monoclinic TiZnLa2O6 (space group C2/m) by HSE06 hybrid DFT → volume per atom 12.3 A^3/atom [measured: TiZnLa2O6 (P21/c): volume 12.33 Å³/atom (diffraction)]
rhombohedral Mo3AlO6 (space group R-3) by r²SCAN+U → volume per atom 11.1 A^3/atom
cubic ordered Cs0.5K0.5Au (space group Fm-3m) by r2SCAN meta-GGA → volume per atom 35.1 A^3/atom
Tl4MnS3 (space group P3m1) by r2SCAN meta-GGA → volume per atom 28.4 A^3/atom
tetragonal PdCs2I4 (space group I4/mmm) by r2SCAN meta-GGA → volume per atom 52.0 A^3/atom
monoclinic Na3Si5B37O15 (space group Cm) by r²SCAN+rVV10 → volume per atom 9.1 A^3/atom
AlSbO2F4 (space group P21/c) by r2SCAN meta-GGA → volume per atom 11.7 A^3/atom
hexagonal Pb3Pt2 (space group P6_3/mmc) by r2SCAN meta-GGA → volume per atom 24.3 A^3/atom
monoclinic MnRbO2 (space group C2/m) by r²SCAN+rVV10 → volume per atom 14.0 A^3/atom
monoclinic WKOF5 (space group Cm) by r²SCAN+rVV10 → volume per atom 14.7 A^3/atom
cubic VCl2 (space group Fd-3m) by r²SCAN+U+rVV10 → volume per atom 21.7 A^3/atom
monoclinic MoSi2O9As (space group Pc) by r²SCAN+U → volume per atom 13.3 A^3/atom
orthorhombic ordered VSb0.5P0.5 (space group Cmcm) by r2SCAN meta-GGA → volume per atom 17.1 A^3/atom
trigonal TiMnLiI6 (space group P312) by r²SCAN+U+rVV10 → volume per atom 33.2 A^3/atom
monoclinic K2S2O7 (space group Cm) by r2SCAN meta-GGA → volume per atom 15.6 A^3/atom [measured: K2S2O7 (C2/c): volume 14.95 Å³/atom (diffraction)]
CrB-type SrSi (space group Cmcm) by DFT (PBE) → volume per atom 27.7 A^3/atom [measured: volume 27.64 Å³/atom (diffraction)]
NaH2P3O6F6 (space group P1) by r²SCAN+rVV10 → volume per atom 13.1 A^3/atom
MnAgAu (space group Pnma) by r2SCAN meta-GGA → volume per atom 16.7 A^3/atom
rhombohedral MoScMn2O6 (space group R3) by r²SCAN+U → volume per atom 11.4 A^3/atom
rhombohedral PaAcO4 (space group R-3m) by r2SCAN meta-GGA → volume per atom 14.9 A^3/atom
Li2ZnSiO4 (space group P-42m) by r2SCAN meta-GGA → volume per atom 10.1 A^3/atom
monoclinic ReFeO5 (space group C2/c) by r²SCAN+U → volume per atom 15.8 A^3/atom
LiCo2P3O10 (space group P21/m) by r²SCAN+U → volume per atom 10.9 A^3/atom [measured: volume 10.77 Å³/atom (293 K, diffraction)]
KSnF5 (space group P4/mmm) by r²SCAN+rVV10 → volume per atom 17.8 A^3/atom